formula  symmetry  case  method  remark  computed band gap [eV]  measured
α-VNaO$_3$  -  +1% (100) biaxial strain  DFT-LDA  -  3.1  unstrained VNaO3 (C2/c): band gap 3.1 eV (powder, 295 K, diffuse reflectance)
MoAsF  No. 160  +2.25% uniaxial strain parallel to [1$\bar{1}$00]  GW (G₀W₀@PBE)  -  1.5  -
ordered Ge$_{0.125}$Si$_{0.875}$  No. 215  +2% uniaxial strain parallel to [111]  GW (G₀W₀@PBE)  -  0.8  -
ordered Sn$_{0.5}$Ge$_{0.5}$Sb$_2$Te$_4$  No. 10  +1.5% uniaxial strain parallel to [100]  MS2  doubtful: the gap is so narrow that the bands may be crossed or inverted  0.1  -